Simulation summary

At the r2SCAN+rVV10 level, Ge3Nd2Rh in Pmm2 (remark: 4f levels left out) shows a calculated band gap Eg of 0.0 eV.
At the r2SCAN level, AgBa2O4Sc in P4/mmm shows a calculated band gap Eg of 2.3 eV.
At the r2SCAN+rVV10 level, LiNiPO4 in Pnma shows a calculated band gap Eg of 3.0 eV. Experiment gives LiNiPO4 (Pnma) an optical gap of 5.1 eV (powder, main absorption edge in diffuse reflectance).
According to G0W0 with spin-orbit coupling, As2BaP in C2/m has a calculated band gap Eg of 1.1 eV.
At the DD-r2SCANH with spin-orbit coupling level, β-Ga2Se3 in Cc shows a calculated band gap Eg of 2.4 eV. Measurements on it find a band gap of 1.96 eV (β, 300 K, indirect, electroabsorption).
At the HSE06+D3 level, F48Se7W in R-3 shows a calculated band gap Eg of 7.4 eV.
According to r2SCANh, Ca7O32Sn16Ta in P1 has a calculated band gap Eg of 1.5 eV.
According to HSE06, Gd2ZrO5 in Cmcm has a calculated band gap Eg of 5.5 eV.
According to r2SCAN+rVV10, K2Ba8O8(O2) in P1 has a calculated band gap Eg of 1.3 eV.
According to DD-r2SCANH with spin-orbit coupling, Cd3HgTe4 in P-43m has a calculated band gap Eg of 1.0 eV. In the lab, Cd0.75Hg0.25Te (alloy, F-43m) shows an optical gap of 1.15 eV (film, electrodeposited as x = 0.72, annealed at 300 C with Hg loss, optical absorption).
At the r2SCAN+rVV10 level, C3CoN3Sr3 in P63/m shows a calculated band gap Eg of 1.2 eV.
At the HSE06 level, CdCsLaSe3 in Cmcm shows a calculated band gap Eg of 3.0 eV.